First-principles data

Pt6SnPb5 in R32 (-0.75% biaxial strain in the (0001) plane) was studied in PET-MAD-S 1.6 (machine-learned potential), where its E(ε) − E(0) equals 1.336 meV per atom and its half-trace of the in-plane stress tensor (compression negative) equals -1.262 GPa. Within PET-OMAD-S+D3(BJ) (machine-learned potential), CO2 in Pnma (at 1 GPa) (remark: without LO-TO splitting) is found to have a highest-frequency Γ mode without LO–TO splitting of 2392 cm^-1. Experiment gives CO2 (alpha-CO2 (cubic), Pa-3) a highest zone-centre phonon of 2344 cm⁻¹ (film, 65 K, infrared transmission spectroscopy). Ag<sub>5</sub>Sn in P-62m, hexagonal (+2% (0001) biaxial strain) was studied in r2SCAN+D3(BJ), where its volume per atom equals 18.2 A^3/atom. W<sub>4</sub>AlC in I422, tetragonal was studied in PBEsol, where its average DOS within approximately ±0.4 eV of the Fermi level equals 0.596 states/eV per atom and its max. Γ phonon freq. (computed cell) equals 529.5 cm^-1. Within LDA, SrNiSeO6 in P312 is found to have a K<sub>0</sub> of 129 GPa. Within r2SCANh, YScN2 in Pmmn (+0.75% biaxial strain in the (001) plane) is found to have a calculated lowest direct band-gap energy E<sub>dir</sub> of 1.067 eV. Within LDA, Ta<sub>4</sub>AuSiC<sub>2</sub> in P-6m2, hexagonal is found to have an E<sub>form</sub> of -0.53 eV/atom. BaCuScSe3 in P21/m was studied in PBEsol, where its calculated E<sub>g</sub> equals 0.29 eV. TiCu<sub>3</sub>Al<sub>4</sub> in P4/mmm, tetragonal (same cell size and shape as TiCu<sub>3</sub>Zn<sub>4</sub>) was studied in MS-PBEl, where its average DOS within approximately ±0.2 eV of the Fermi level equals 0.588 states/eV per atom. Within r2SCAN, SrPtZn<sub>2</sub> in R-3m, rhombohedral is found to have an average DOS within approximately ±0.2 eV of the Fermi level of 0.462 states/eV per atom, a ⟨v<sub>F</sub>⟩ of 6.112 10⁵ m/s, a directionally averaged bare plasma frequency of 5.358 eV, an intraband plasma frequency ω<sub>p</sub> (E ∥ ab) of 6.295 eV, a c-axis Drude plasma frequency of 2.622 eV and an orientationally averaged ρλ figure of merit of 14.05 10⁻¹⁶ Ω m². Within PBEsol, Sr<sub>2</sub>CdO<sub>2</sub>Br<sub>2</sub> in C2/m, monoclinic is found to have a polycrystalline shear modulus in the Voigt-Reuss-Hill approximation of 16.76 GPa, an E<sub>VRH</sub> of 44.56 GPa, a ν<sub>VRH</sub> of 0.329, a longitudinal wave speed c<sub>L</sub> in a polycrystal of 3.614 km/s and a polycrystalline transverse sound velocity of 1.823 km/s. TaRh<sub>5</sub> in P-62m, hexagonal was studied in r2SCAN, where its volume per atom equals 14.3 A^3/atom. Within PET-OMat-S (machine-learned potential), GaSb (+1.6% (111) biaxial strain) is found to have a lattice thermal conductivity (κ<sub>xx</sub> + κ<sub>yy</sub> + κ<sub>zz</sub>)/3 at room temperature of 21.38 W/m·K, a phonon thermal conductivity κ<sub>ph</sub> in the plane normal to c at room temperature of 21.02 W/m·K, a c-axis lattice thermal conductivity at room temperature of 22.09 W/m·K and a κ<sub>l</sub>,avg (300 K, no isotope scattering) of 21.76 W/m·K. As measured, unstrained GaSb (F-43m) has a thermal conductivity of 36 W/(m K) (300 K, handbook value) and a thermal conductivity of 40 W/(m K) (300 K). As measured, unstrained GaSb (zincblende, F-43m) has a thermal conductivity of 33 W/(m K) (298 K). Within ωB97X, CaAl<sub>2</sub>Te<sub>4</sub> in P4/nbm, tetragonal (+1% (001) biaxial strain) is found to have a calculated E<sub>g</sub> of 6.14 eV. Within WC, Sc<sub>2</sub>O<sub>2</sub>S in P-3m1, trigonal is found to have a calculated E<sub>g</sub> of 1.90 eV. Al3GaInP5 in Imm2, no. 44 ((001) biaxial strain, ε = +1%) was studied in r2SCAN (remark: without LO-TO splitting), where its highest-frequency Γ mode without LO–TO splitting equals 462 cm^-1. SrCaPt2Ga in C2 was studied in HISS, where its average DOS within approximately ±0.4 eV of the Fermi level equals 0.314 states/eV per atom and its formation energy referenced to the Immm phases of Ca<sub>2</sub>Pt<sub>2</sub>Ga and Sr<sub>2</sub>Pt<sub>2</sub>Ga equals 6.612 meV per atom. Cd4Zn3S5Te2 in R3m (+0.5% biaxial strain in the (0001) plane) was studied in HSE06, where its calculated lowest direct band-gap energy E<sub>dir</sub> equals 0.533 eV, its E(ε) − E(0) equals 0.387 meV per atom and its half-trace of the in-plane stress tensor (compression negative) equals 0.477 GPa. Within HSE06, CuCrO<sub>2</sub> in Cmcm, orthorhombic (uniaxial [100] strain of +3%) is found to have a highest spin magnetic moment among all atomic sites of 2.855 μB. In the lab, unstrained CuCrO2 (R-3m) shows an ordered moment of 2.8 μB (single crystal, for Cr, 5 K, neutron diffraction). Within PET-OMat-S (machine-learned potential), Co<sub>3</sub>PtN in Pm-3m, cubic is found to have a frequency of the lowest Γ-point optical mode (negative values denote imaginary frequencies) of 122.8 cm^-1. Y<sub>3</sub>InO in Pm-3m, cubic was studied in LDA, where its volume per atom equals 20.3 A^3/atom. MgHfPtZn in F-43m, cubic (at 10 GPa) was studied in r2SCAN, where its volume per atom equals 15.8 A^3/atom. ordered Mg<sub>0.2</sub>Cd<sub>0.8</sub>Te in I-4m2, tetragonal was studied in HSE06, where its E<sub>form</sub> equals -0.69 eV/atom. Na2MgZrSe4 in P2/m (+0.5% biaxial strain in the (010) plane) was studied in r2SCAN (remark: doubtful), where its mean electronic dielectric constant ε<sub>∞</sub> equals 6.542 and its directionally averaged long-wavelength refractive index equals 2.558. BiIn3S2Te4 in R3m (on the lattice of BiSc3S2Te4) was studied in SG4, where its average DOS within approximately ±0.2 eV of the Fermi level equals 0.208 states/eV per atom. Within r2SCAN, Ca<sub>3</sub>SnTe<sub>4</sub> in Pm-3m, cubic (remark: doubtful: the cell and its end members may not have kept one structure) is found to have a formation energy referenced to the Fm-3m phases of SnTe and CaTe of 16.17 meV per atom. r-BS in R-3m, rhombohedral was studied in r2SCAN+rVV10, where its E<sub>form</sub> equals -0.54 eV/atom. Within r2SCAN, In<sub>5</sub>N<sub>3</sub>P<sub>2</sub> in R3m, rhombohedral is found to have a frequency of the lowest Γ-point optical mode (negative values denote imaginary frequencies) of 39.01 cm^-1. Within LDA, TiSi<sub>3</sub>C<sub>4</sub> in Pmm2, orthorhombic (-0.5% (001) biaxial strain) is found to have a calculated E<sub>g</sub> of 1.23 eV. Within HSE06+D3(BJ), Y<sub>4</sub>Ge<sub>2</sub>Br<sub>3</sub>Cl in Cm, monoclinic is found to have a harmonic average of the effective mass of holes over crystal directions of 0.536 m0 and a formation energy referenced to the P-3m1 phases of Y<sub>2</sub>GeCl<sub>2</sub> and Y<sub>2</sub>GeBr<sub>2</sub> of 1.779 meV per atom. Hf<sub>2</sub>Ni<sub>2</sub>AlSb in I-42d, tetragonal was studied in HSE06, where its volume per atom equals 17.8 A^3/atom. CdInPSe in R3m, rhombohedral was studied in PBEsol, where its frequency of the lowest Γ-point optical mode (negative values denote imaginary frequencies) equals 40.88 cm^-1.